According to DFT (r2SCAN), tetragonal ScNO$_4$ in I4$_1$/amd has a theoretical minimum direct energy gap of 3.906 eV.

According to DFT (PBE), orthorhombic BiPb$_2$NbO$_6$ in Pmm2 has an electron band mass of 0.58 m_0.

According to revTPSS, monoclinic Pb$_6$SSe$_5$ in Cm has an electron band mass of 0.25 m_0.

At the DFT (r2SCAN) level, rhombohedral PtAu in R$\bar{3}$m shows a volume per atom of 16.3 Å³/atom.

At the DFT (PBEsol) level, Ge5Si3C2 in R3m (-3% biaxial strain in the (0001) plane) shows a volume per atom of 16.5 Å³/atom.

At the PBE0 level, orthorhombic Rb$_2$NiTe$_2$ in Immm (uniaxially strained by +2% along [010]) shows a theoretical E$_g$ of 2.11 eV.

At the DFT (PBE) level, monoclinic Ta$_5$WN$_3$ in Cm (-3% (100) biaxial strain) shows a volume per atom of 12.8 Å³/atom.

At the DFT (r2SCAN) level, hexagonal InAlAs$_2$ in P$\bar{6}$m2 shows a calculated density of 4.848 g/cm³, a mean nearest-neighbour (NN) spacing of 2.547 angstrom, a lattice constant a of 4.412 angstrom, a lattice parameter c of 5.927 angstrom and a mean distance d$_{avg}$ of the 5 nearest atoms from the As site of 2.714 angstrom.

According to hybrid DFT (HSE06), alpha-quartz GeO2 in P3121 (-0.75% uniaxial strain along [11-20]) has a theoretical minimum direct energy gap of 5.151 eV. Experiment gives unstrained GeO2 (hexagonal, quartz type, P3121) a band gap of 6.6 eV.

According to DFT (PBEsol), cubic cesium lead trichloride in Pm$\bar{3}$m has a G$_{VRH}$ of 10.01 GPa, a modulus of elasticity (Hill average) of 26.51 GPa, an elastic constant C$_{11}$ of 59.34 GPa, an elastic constant C$_{12}$ of 8.06 GPa and an elastic constant C$_{44}$ of 4.68 GPa. In the lab, it shows a shear modulus of 5.67 GPa (cubic perovskite, 323 K, Hill average of single-crystal constants, pulse ultrasonic elastic constants) and a C44 of 5.04 GPa (by ultrasound).

According to DFT (PBEsol), hexagonal AuAg$_2$Sb in P$\bar{6}$m2 has a calculated density of 11.56 g/cm³, a mean nearest-neighbour (NN) spacing of 2.875 angstrom, a lattice constant a of 3.086 angstrom, a lattice parameter c of 9.306 angstrom and a mean distance d$_{avg}$ of the 12 nearest atoms from the Sb site of 3.065 angstrom.

At the DFT (PBEsol) level, tetragonal Ba$_2$VNbO$_6$ in P4/mmm shows a theoretical E$_g$ of 0.00 eV.

At the rev-vdW-DF2 level, HfZr3N4 in C2/m (+2.4% uniaxial strain along [010], other dimensions held) shows an average DOS within approximately ±0.2 eV of the Fermi level of 0.322 states/eV per atom.

According to DFT (LDA), monoclinic CsK$_4$ in C2/m has a calculated density of 1.374 g/cm³, a mean nearest-neighbour (NN) spacing of 4.345 angstrom, a lattice constant a of 21.33 angstrom, a lattice parameter b of 7.357 angstrom, a lattice parameter c of 4.492 angstrom and a lattice angle β of the conventional cell of 97.28 degrees.

According to DFT (PBEsol), tetragonal Na$_3$Ca$_2$Cl$_7$ in I4/mmm has an electron band mass of 0.55 m_0.

At the DFT (r2SCAN) level, monoclinic IrNi$_7$Si$_8$ in Cm (at 6 GPa) shows an average DOS within approximately ±0.4 eV of the Fermi level of 0.238 states/eV per atom.